DFT results

We ran PET-MAD-S 1.6 (machine-learned potential) on A15 Nb3Rh and found that its atomic volume is 17.0 Å^3/atom. When it is measured, the volume is 16.73 Å³/atom (diffraction).
When Ru2Al3 (space group I4/mmm) is calculated with HSE06, the atomic volume is 13.4 Å^3/atom.